Computed values

- chalcopyrite zinc tin phosphide (I-42d), +1% biaxial strain in the (110) plane: PBEsol+D3 volume 22 Å³/atom
- RbTaI$_{6}$ (rubidium tantalum iodide) (C2/m): HSE06+D3 theoretical smallest direct gap 1.810 eV
- ordered Mg$_{0.25}$Zn$_{0.75}$S$_{0.25}$Te$_{0.75}$ (Amm2), +2% uniaxial strain along [100]: DFT-HSE06 theoretical smallest direct gap 1.400 eV, hole mass (harmonic mean over directions) 0.350 m_e, energy relative to the unstrained cell 2.042 meV/atom, uniaxial stress, positive in tension 1.080 GPa
- Cr$_{4}$ZrSe$_{8}$ (chromium zirconium selenide) (P-3m1), +0.75% biaxial strain in the (0001) plane: OFR2 density of states within about 0.4 eV of the Fermi level 0.351 states/eV per atom, spin polarisation near the Fermi level 58.68 %, largest spin moment on one atom 2.897 μB
- zinc germanium arsenide (Aem2): DFT-PBEsol volume 23 Å³/atom [measured: ZnGeAs2 (I-42d): volume = 22.40 Å³/atom (diffraction)]
- Cs$_{2}$KVBr$_{6}$ (cesium potassium vanadium bromide) (Fm-3m): PBEsol+DMFT largest lasting moment of a d shell in the paramagnet 2.066 μB, largest instantaneous moment of a d shell 2.297 μB
- vanadium tetraphosphide (C2/c), +1% biaxial strain in the (100) plane: DFT-r2SCAN lattice constant a 5.229 Å, lattice constant b 11.06 Å, lattice constant c 5.900 Å, density 3.643 g/cm³, mean distance to the nearest neighbour 2.235 Å, shortest distance from V to its first shell of neighbours 2.349 Å [measured: VP4 (C2/c): a = 5.259, b = 10.997, c = 5.879 Å (structure refinement, on the paper's own axes)]
- fluorine (Fmmm), at 2 GPa: SevenNet-l3i5+D3(BJ) (machine-learned potential) (remark: doubtful: it relaxed to a cell whose proportions differ from the given one's by over 8%) volume 12 Å³/atom
- YFeB (P4/nmm), at 8 GPa: DFT-PBEsol volume 14 Å³/atom
- RaSrCaFeO$_{6}$ (F-43m): DFT-PBEsol elastic constant C44 27.53 GPa, largest spin moment on one atom 2.188 μB, Poisson's ratio (Hill average) 0.339, longitudinal speed of sound in a polycrystal 5.341 km/s, transverse speed of sound in a polycrystal 2.634 km/s, elastic Debye temperature 369.8 K
- Al4N3P (R3m): r²SCAN+rVV10 volume 12 Å³/atom
- RuGa2 (Fddd), +1% biaxial strain in the (001) plane: SCAN energy relative to the unstrained cell 3.257 meV/atom, mean in-plane stress, positive in tension 3.150 GPa